Simulation summary

A Ga<sub>Zn</sub> center in Zn<sub>4</sub>Pt<sub>4</sub>La<sub>3</sub> (C2/m) (1 out of 12) was studied in r2SCAN meta-GGA, where its lattice constant a equals 8.565 angstrom, its b-axis lattice constant equals 14.45 angstrom, its c-axis lattice parameter equals 4.148 angstrom, its average nearest-neighbor distance at the 10-coordinate dopant site equals 2.931 angstrom and its relative change in mean atomic volume equals 0.065 %.

A Lu<sub>Sn</sub> center in kesterite copper zinc tin selenide (I-4) (1 out of 4) was studied in r2SCAN+SOC (remark: doubtful: it includes the strain energy of another functional's geometry), where its substitutional energy equals -2.80 eV.

Within HSE06 hybrid DFT, Ni<sub>3</sub>Mo (P6<sub>3</sub>/mmc) is found to have a DOS within ~0.4 eV of E<sub>F</sub> of 0.663 states/eV per atom.

A Tl<sub>Ga</sub> center (5-fold site) in Al<sub>4</sub>Ga<sub>3</sub>CuBa<sub>2</sub> (C222) (1 out of 9) was studied in r2SCAN+SOC, where its DOS within ~0.4 eV of E<sub>F</sub> equals 0.337 states/eV per atom.

Within DFT (PBEsol), Ir<sub>3</sub>Nb (P6<sub>3</sub>/mmc) is found to have an average volume per atom of 14.6 Å3/atom. As measured, Ir3Nb (Pm-3m) has a volume of 14.75 Å³/atom (diffraction).

Within r2SCAN meta-GGA, silicon(IV) oxide (P1) is found to have a lattice constant a of 4.918 angstrom, a b-axis lattice constant of 7.086 angstrom, a c-axis lattice parameter of 7.095 angstrom, a ρ of 1.949 g/cm^3, a mean NN distance of 1.613 angstrom and a mean nearest-neighbour (NN) distance of silicon for a coordination number of 4 of 1.618 angstrom. In experiments on it, the density is 2.281 g/cm³ (α-tridymite, triclinic (pseudo-orthorhombic)).

A neutral Al<sub>Hf</sub> center (site 4 of 5) in Al<sub>3</sub>ZrHf<sub>12</sub> (P4/mmm) (supercell size: 32 atoms, reference: pure elements) was studied in MACE-MPA-0 (machine-learned potential), where its formation energy equals -0.56 eV.

Within TM, a Zn<sub>Al</sub> center in Al<sub>3</sub>Ti<sub>4</sub> (Cmmm) (1 out of 12) (remark: doubtful: it includes the strain energy of another functional's geometry) is found to have a substitutional energy of 0.27 eV.

Ag<sub>2</sub>RhSr<sub>4</sub> (C2/m) was studied in MACE-MPA-0 (machine-learned potential), where its bulk modulus K equals 24 GPa.

Within r2SCAN meta-GGA, Ba4CaZn (P4/mmm) is found to have an elastic stiffness coefficient c<sub>33</sub> of 17.39 GPa, an elastic stiffness coefficient c<sub>44</sub> of 7.69 GPa, a Voigt-Reuss-Hill Poisson ratio ν<sub>VRH</sub> of 0.255, a polycrystalline longitudinal sound velocity of 2.440 km/s, a polycrystalline transverse sound velocity of 1.399 km/s and a Debye characteristic temperature from elastic data of 124.9 K.

an Al<sub>2</sub>NiY(100) slab (Cmmm) (film 4.2 angstroms in thickness) was studied in HSE06 hybrid DFT (remark: doubtful: it includes the strain energy of another functional's geometry), where its specific surface energy equals 1.55 J/m2.

A Zn<sub>Au</sub> center in L12 Cu<sub>3</sub>Au (Pm-3m) (1 out of 8) was studied in HSE06 hybrid DFT, where its substitutional energy equals 0.12 eV.